Computed values

DFT (PBEsol) gives TiNb2Fe2Ru2Ga (space group P-4m2) a G of 84 GPa and a Young's modulus E of 225 GPa. DFT (r2SCAN) gives orthorhombic LiCaP (space group No. 62) a magnetization M of 0.00 Bohr magnetons per atom. r2SCAN+rVV10 predicts that Bi2Sb3P3 (space group P-1) has a volume of 28.5 A^3/atom. r2SCAN+rVV10 predicts that tetragonal HfCr$_9$ (space group No. 123) has a magnetization M of 0.18 Bohr magnetons per atom. r2SCAN+U predicts that cubic perovskite KNiF$_3$ has a calculated density of 3.97 g/cm^3 and an E$_{hull}$ (compound itself excluded from the hull) of -23 meV/atom. Experimentally, it has a density of 3.978 g/cm³ (perovskite, 298 K, X-ray density, X-ray powder diffraction). r2SCAN+U gives monoclinic Fe$_3$ScO$_6$ (space group No. 8) a bulk modulus of 154 GPa. DFT (r2SCAN) gives orthorhombic Ti$_3$Cr$_2$PdGe$_3$ (space group No. 38) a magnetization M of 0.29 Bohr magnetons per atom. DFT (r2SCAN) gives tetragonal Co$_2$Be (space group No. 140) a bulk modulus of 193 GPa. r2SCAN+U gives monoclinic Co$_2$Fe$_6$VO$_8$(PO$_4$)$_3$ (space group No. 5) a maximum altermagnetic spin splitting of 0.47 eV, an average altermagnetic spin splitting of 0.191 eV and an energy gain of the most stable altermagnetic configuration over the lowest non-altermagnetic one of 11.6 meV per magnetic atom. DFT (r2SCAN) predicts that orthorhombic Th$_7$Cd$_2$As$_5$ (space group No. 65) has a calculated density of 9.44 g/cm^3, an E$_{hull}$ (compound itself excluded from the hull) of 70 meV/atom, a crystal binding energy relative to isolated atoms of 5.27 eV atom⁻¹ and a DOS at E$_F$ of 0.87 per eV per atom. DFT (r2SCAN) gives monoclinic LiCu$_5$Al$_6$Te$_{12}$ (space group No. 5) a bulk modulus of 46 GPa. derived from the RPA on the volume (on r2SCAN's orbitals) gives tetragonal Si$_3$O$_4$N$_2$H$_2$ (space group No. 121) a theoretical density from the RPA equilibrium volume of 1.81 g/cm^3. DFT (r2SCAN) gives ErHfZnSi2 (space group P4/mbm) (remark: 4f moments left out) a magnetization M of 0.00 Bohr magnetons per atom. DFT (r2SCAN) gives tetragonal CsPt$_2$Al (space group No. 122) a calculated density of 8.35 g/cm^3, an E$_{hull}$ (compound itself excluded from the hull) of 576 meV/atom and a crystal binding energy relative to isolated atoms of 4.00 eV atom⁻¹. DFT (r2SCAN) gives hexagonal TcRu$_3$(20$\bar{2}$1) surface (space group No. 194) a work function Φ of 4.88 eV. DFT (r2SCAN) gives D8m Cr$_5$Si$_3$ (spin-restricted) a volume of 11.5 A^3/atom. When Cr5Si3 (I4/mcm) is measured, the volume is 12.18 Å³/atom (diffraction). DFT (r2SCAN) predicts that cubic MoSi(221) surface (space group No. 198) has a surface energy per unit area of 2.40 J/m². PBEsol+DMFT at 600 K with J = 1 eV, paramagnetic gives 2H-CrS2 (space group P63/mmc) (j: 1.0, double counting: following, bands: pbesol, kelvin: 600) a band gap of the paramagnetic state from DMFT of 0.0 eV, a DMFT long-time local moment along one axis in the paramagnetic state, maximum over sites of 0.40 μ_B and a largest unscreened (instantaneous) local moment along one axis within DMFT of 2.30 μ_B. DFT (r2SCAN) predicts that tetragonal Sr$_2$HgPb (space group No. 123) (species: N2, one step: N2) has an energy release (−ΔE) on reactive uptake of N$_2$ of 0.84 eV per molecule and a gravimetric N$_2$ uptake in the first step of 4.8 %. r2SCAN+U gives LuTiO3 (space group Pnma) (remark: not an altermagnet) a maximum spin polarization of the current over all directions of 0.00 %, a maximum altermagnetic spin splitting of 0.00 eV and an average altermagnetic spin splitting of 0.000 eV. DFT (r2SCAN) predicts that Zr2VAl3 (space group P63/mmc) has a volume of 17.9 A^3/atom. DFT (r2SCAN) gives the (211) surface of K5Ag8ScF32 (space group P422) (remark: perhaps lowered by a distortion) a surface energy per unit area of 0.31 J/m². r2SCAN+U predicts that monoclinic Fe$_8$Ti$_3$O$_{18}$ (space group No. 8) has a calculated density of 4.04 g/cm^3 and an E$_{hull}$ (compound itself excluded from the hull) of 99 meV/atom. DFT (r2SCAN) predicts that cubic TaV$_2$Al (space group No. 225) has a magnetization M of 0.00 Bohr magnetons per atom.